Crystal & Symmetry & System & Method & Calculated minimum direct band gap [eV] & lab value \\
\hline
ordered Cd0.8Zn0.2Se & I-4m2 & +0.8% [001] uniaxial strain & HSEsol & 1.453 & - \\
O2 Si1 & Ima2 & (001)-plane biaxial strain: +0.5% & PBE0@PBE & 8.424 & unstrained O2 Si1 (P42/mnm): optical gap 8.75 eV (single crystal, 290 K, optical absorption threshold) \\
C1 Si1 & Amm2 & (001)-plane biaxial strain: +2% & HSE06@PBE & 1.062 & unstrained C1 Si1 (3C, F-43m): smallest direct gap 6.0 eV (298 K) \\
cubic Li3Bi & - & - & GW (G₀W₀@LDA) & 1.666 & - \\
SrZrO3 & Pnma & - & PBE & 3.843 & - \\
SnPtS4 & P2/m & +1% biaxial strain in the (100) plane & PBE+D3(BJ) & 0.961 & - \\
Cl1 Cs1 I2 Pb1 & Pmmm & - & PBE & 2.446 & - \\
Ca1 Cl2 H2 K2 & P4/mmm & - & PBE+D3(BJ) & 3.511 & - \\
ScGa2AlO6 & R3 & - & GW (G₀W₀@PBE) & 6.130 & - \\
hafnium titanium oxide HfTi2O6 & C222 & P = 2 GPa & PBE & 3.943 & - \\
Nowotny–Juza LiZnP & - & - & GW (G₀W₀@PBE) & 2.192 & - \\
HfZrO4 & - & sheet & LDA & 4.635 & - \\
potassium tantalum niobium oxide K2TaNbO6 & P4/mmm & - & LDA & 1.935 & - \\
ordered GaTe0.5S0.5 & Fmmm & - & HSE06 & 0.308 & - \\
rubidium silver oxide RbAgO & I4/mmm & I-4m2 before relaxation & r2SCAN+D3(BJ) & 1.867 & - \\
ordered Ta1.5Nb0.5O5 & Pm & - & PBE+U & 2.650 & - \\
1T-SnSe2 & - & (0001)-plane biaxial strain: -0.5% & r2SCAN+D3(BJ) & 1.344 & unstrained SnSe2 (CdI2 type (C6), P-3m1): smallest direct gap 1.62 eV (direct transition, optical absorption) \\
Sc2InGaO6 & R3 & +4.5% shear strain between [0001] and [11-20] & PBEsol & 3.849 & - \\
Ge3SiO8 & P2 & +4.5% uniaxial strain along [100], other dimensions held & HSE06@PBE & 3.388 & - \\
Ba1 Cl1 F1 & P4/nmm & - & GLLB-SC & 9.356 & - \\
calcium oxide CaO & - & - & GW (G₀W₀@PBE) & 6.193 & smallest direct gap 6.88 eV (NaCl structure, 2 K, at X) \\
tin tungsten oxide SnWO5 & Pm & (001)-plane biaxial strain: -1.5% & HSE06@PBE & 2.856 & - \\
strontium zirconium titanium oxide Sr2ZrTiO6 & P4/mmm & - & r2SCAN+rVV10 & 2.489 & - \\
ordered GaP0.5As0.5 & P-4m2 & +0.75% [110]/[001] shear strain & PBE0@PBE & 2.270 & GaP0.5As0.5 (alloy, F-43m): smallest direct gap 2.04 eV (polycrystal, 1e+17 carriers per cm³, 300 K, electroreflectance) \\
Li2ZnSnS4 & I-42m & - & r2SCAN & 2.291 & Li2ZnSnS4 (Pc): band gap 2.87 eV (powder, diffuse reflectance) \\
4H-ZnS & - & - & WC & 2.087 & band gap 3.85 eV (4H) \\
Sr3ZrHfTiO9 & Amm2 & at 20 GPa & PBEsol & 2.998 & - \\
Ge1 Mg1 N2 & P3m1 & P = 12 GPa & HSE06@PBE & 1.939 & Ge1 Mg1 N2 (Pna21): band gap 4.28 eV (film, optical transmittance) \\
barium aluminum tantalum oxide Ba2AlTaO6 & Fm-3m & - & GW (G₀W₀@PBE) & 5.206 & - \\
anatase TiO2 & I4_1/amd & under uniaxial strain of -2.25% in the [001] direction, other dimensions fixed & PBEsol & 2.379 & unstrained TiO2 (anatase, I41/amd): smallest direct gap 3.98 eV (experiment quoted from earlier work) \\
SnSi7C8 & Cm & at 6 GPa & LDA & 1.609 & - \\
Na2SnO3 & Cmcm & - & HSE06@PBE & 3.708 & Na2SnO3 (C2/c): band gap 4.2 eV (powder, diffuse reflectance at room temperature) \\